At the DFT-HSE06 level, Ge2HgO5 in Pbam shows a volume per atom of 11.0 Å3/atom. According to DFT-r2SCAN, AsNaSnZn in P212121 has a volume per atom of 23.4 Å3/atom. At the HSE06+D3 level, brookite O2Ti in Pbca shows a volume per atom of 10.4 Å3/atom. As measured, O2Ti (Pbca) has a volume of 10.72 Å³/atom (diffraction). At the vdW-DF-cx level, Br2OTa in Pmmn shows a volume per atom of 22.8 Å3/atom.